DFT results

formula; space group; system; theory; remark; result; expt.
YMnSiN; -; (100) film, about 7 Å thick (on the ordered crystal's own axes), with Fe for the outermost Mn; r2SCAN; -; theoretical bandgap 0.00 eV; -
(110) BaSrCdPBi surface; Cmc2₁; slab thickness = 13.3 Å; HISS; -; electron affinity 1.94 eV; -
Ta7Ni6; R-3m; W substituting for Ta (15-fold site), 1 in 28; PET-MAD-S 1.6 (machine-learned potential); -; substitutional energy 0.65 eV; -
HfTaW₂Si₂; Fmm2; neutral vacancy on the Hf sublattice, 36-atom host supercell, chemical potentials taken from the elemental phases; r2SCAN; -; defect formation enthalpy ΔHf 2.44 eV; -
BaIr₂; P4₃32; -; MS-B86bl; -; average DOS within approximately ±0.4 eV of the Fermi level 0.605 states/eV per atom; -
(001) WRu₂ surface; I4₁/amd; slab thickness = 5.9 Å; HSE06; -; theoretical bandgap 0.00 eV; -
TaMo₄Si₃; C2/c; neutral vacancy on the Mo sublattice, 32-atom host supercell, chemical potentials taken from the elemental phases; HSE06; doubtful: it includes the strain energy of another functional's geometry; defect formation enthalpy ΔHf 2.47 eV; -
Ag5Al; Cm; -; HSEsol; -; average DOS within approximately ±0.4 eV of the Fermi level 0.220 states/eV per atom; -
LiCrBr₄; P2/m; -; PBEsol+DMFT; -; "largest persistent d-electron local moment in the paramagnet 3.166 μ_B; highest instantaneous on-site magnetic moment of the d electrons 3.337 μ_B"; -
Ti2Ni-type Hf₂Pt; -; -; MACE-MPA-0 (machine-learned potential); -; bulk modulus B 140 GPa; -
(112̄0) NiSiP₂ surface; P3m1; slab thickness = 8.6 Å; LDA; doubtful: it includes the strain energy of another functional's geometry; E_surf 1.01 J m-2; -
Pt3GaO8; R-3m; neutral Ga-on-Pt antisite, 24-atom cell; r2SCAN+rVV10+SOC; -; average DOS within approximately ±0.4 eV of the Fermi level 0.567 states/eV per atom; -
(001) ScHfAg surface; Pnma; slab thickness = 18.1 Å; r2SCAN; -; average DOS within approximately ±0.2 eV of the Fermi level 1.406 states/eV per atom; -
(110) NaNiO₂ surface; P2₁/c; slab thickness = 11.7 Å; r2SCAN; -; E_surf 1.35 J m-2; -
Zr5Ti3N8; Cmm2; neutral Ti vacancy (site 1 of 2), 32-atom cell; r2SCAN; -; "average nearest-neighbor outward relaxation at the defect site 0.111 Å; largest displacement of a host atom 0.156 Å"; -
(110) Y₂ScZn surface; P4mm; slab thickness = 12.1 Å; r2SCAN+SOC; -; average DOS within approximately ±0.2 eV of the Fermi level 1.393 states/eV per atom; -
Ta2CoAl3; P63/mmc; neutral O interstitial, 36-atom cell; PBEsol; -; average DOS within approximately ±0.4 eV of the Fermi level 0.635 states/eV per atom; -
IrPtSi4; Fddd; Sb substituting for Si, 1 in 16; BEEF-vdW; -; average DOS within approximately ±0.4 eV of the Fermi level 0.203 states/eV per atom; -
(110) Zr₂NbAu surface; P4/mmm; slab thickness = 7.3 Å; SCAN+rVV10; -; E_vac − EF 4.18 eV; -
(100) NaNpCO₅ surface; Pmn2₁; slab thickness = 4.9 Å; HSE06; -; electron affinity 2.02 eV; -
Ta₄Nb₄AsP₇; Cm; neutral vacancy on the Nb sublattice (site 4 of 4), 32 atoms per supercell; WC; -; average DOS within approximately ±0.4 eV of the Fermi level 0.392 states/eV per atom; -
Pt₂Al₃; P3̄m1; -; PET-OMat-S (machine-learned potential); -; ΔEf -1.00 eV/atom; formation enthalpy = -475 kJ/mol (quoted from the de Boer and Pretorius compilations)
YZn₂Ga₂; I4/mmm; -; SevenNet-0 (machine-learned potential); -; ΔEf -0.43 eV/atom; -
CuIrRu₈Ni₆; C2/m; -; r2SCAN; -; "average nearest-neighbor distance around Cu (CN = 12) 2.602 Å; average nearest-neighbor distance around Ir (CN = 12) 2.600 Å"; -